Calculated properties

HSE06 gives CaSn4Se5 (R-3m) (+1.2% shear, axes [0001] and [11-20]) a theoretical E_g of 0.22 eV.
MN15-L predicts that CdSnBi2 (P4/mmm) has a theoretical E_g of 0.00 eV.
HSE06 gives AgGaSeSO8 (Cm) a theoretical E_g of 3.74 eV.
rMGGAC predicts that SiC2O4 (C2/c) has a theoretical E_g of 1.88 eV.
HSE06 gives Ti3Sn (Pm-3m) (+3.38% shear, axes [110] and [001]) a theoretical E_g of 0.00 eV.
In experiments on unstrained ZnSnAs2 (I-42d), the band gap is 0.7 eV. r2SCAN predicts that chalcopyrite ZnSnAs2 (I-42d) (+1.5% biaxial strain in the (001) plane, other dimensions held) (remark: doubtful: the gap is so narrow that the bands may be crossed or inverted) has a theoretical E_g of 0.13 eV.
HSE06 predicts that Fe2Te (C2/m) has a theoretical E_g of 0.00 eV.
r2SCAN predicts that Pt7Ni (Fm-3m) (no spin) has a theoretical E_g of 0.00 eV.
B3LYP gives C2H4N4 (Cc) a theoretical E_g of 6.82 eV.
HSEsol gives MnP-type molybdenum monoarsenide (uniaxially strained by +1.5% along [010], zero transverse strain) a theoretical E_g of 0.00 eV.
LDA gives BaPtSn (P213) a theoretical E_g of 0.00 eV.
r2SCAN predicts that Ti8Ge (I4/mmm) (+2% uniaxial strain along [110], other dimensions held) has a theoretical E_g of 0.00 eV.
PBEsol+D3 gives CS14 (R-3m) (P = 1 GPa) a theoretical E_g of 2.05 eV.
HSE06@PBE predicts that Mg3CdF8 (Cmmm) (+1.5% biaxial strain parallel to (100)) has a theoretical E_g of 6.95 eV.
B1WC predicts that SrCaO4 (C2/m) has a theoretical E_g of 3.95 eV.
N12 predicts that δ-Gd6UO12 has a theoretical E_g of 1.46 eV.
BEEF-vdW gives Ru2Co2Al7 (C2/m) a theoretical E_g of 0.00 eV.
HSE06 predicts that ZnTlN3O6 (R3) (same cell size and shape as CdTlN3O6) has a theoretical E_g of 4.05 eV.
HSE06 predicts that PdAuCu3 (C2/c) has a theoretical E_g of 0.00 eV.
Experiment gives Cu2ZnGeS4 (wurtz-stannite, Pmn21) at ambient pressure a band gap of 2.25 eV (direct). HSE06 predicts that CZGS (Pmn21) (P = 12 GPa) has a theoretical E_g of 2.41 eV.
r2SCAN gives hexagonal Sb2Te (ε_[11-20] = +3%, uniaxial) a theoretical E_g of 0.00 eV.
Measurements on SrFeO3 (Pm-3m) find a band gap of 0.0 eV (film, ellipsometry). HSE12s gives cubic perovskite SrFeO3 (Pm-3m) (spins up-up-down) a theoretical E_g of 0.00 eV.
HSE06 gives Li2InBS4 (I-4) a theoretical E_g of 4.19 eV.
HSE12s predicts that MoPt2 (Immm) (P = 12 GPa) has a theoretical E_g of 0.00 eV.